{"formula": "tetragonal ordered BaHf0.5Ti0.5S3", "sg": "P4mm, #99", "xc": "TM", "volume [Å³/atom]": 23.3}
{"formula": "rutile MgF2", "sg": "P42/mnm", "xc": "PET-MAD-S 1.6 (machine-learned potential)", "volume [Å³/atom]": 10.8, "lab value": "volume = 10.87 Å³/atom (diffraction)"}
{"formula": "Mg2Au2Ag3", "sg": "C2/m", "xc": "PET-OMAD-S (machine-learned potential)", "volume [Å³/atom]": 17.0}
{"formula": "hexagonal lanthanum bromide", "sg": "P6_3/m, #176", "xc": "DFT (PBEsol)", "volume [Å³/atom]": 30.3, "lab value": "volume = 30.98 Å³/atom (diffraction)"}
{"formula": "monoclinic Ta2WGe3Si3", "sg": "C2, #5", "xc": "DFT (PBEsol)", "volume [Å³/atom]": 14.7}
{"formula": "TaNb3Mn2Ru6", "sg": "I4mm", "xc": "r2SCAN meta-GGA", "volume [Å³/atom]": 15.3}
{"formula": "CdZn2Se2Te", "sg": "P3m1", "xc": "PET-OMAD-S+D3(BJ) (machine-learned potential)", "volume [Å³/atom]": 25.2}
{"formula": "rhombohedral ordered Ba0.5Ca1.5Pt3Cu", "sg": "R3m, #160", "xc": "r2SCAN meta-GGA", "volume [Å³/atom]": 18.7}